Calculated properties

According to PBEsol, ScSnTe in P4/nmm has a volume of 24.2 Å³/atom.
At the PBEsol level, Sc₅PdNi₄ in P4/mmm shows a volume of 15.7 Å³/atom.
At the rVV10 level, CrAlSe₃ in Cmc2₁ shows a volume of 23.0 Å³/atom.
According to PBEsol, tin monosulfide in I4/m has a volume of 28.6 Å³/atom. Measurements on SnS (Pnma) find a volume of 24.31 Å³/atom (diffraction).
According to MACE-MPA-0 (machine-learned potential), Fe₆Pd₃PtNi₄ in P1 has a volume of 12.9 Å³/atom.
At the PBEsol+D3(BJ) level, Sr₂AgBi in Fm3̄m shows a volume of 29.4 Å³/atom.
According to r2SCAN, NbVW₂O₁₀ in C2 has a volume of 12.0 Å³/atom.
According to PBEsol, strontium lanthanum gallate in I4mm has a volume of 13.1 Å³/atom.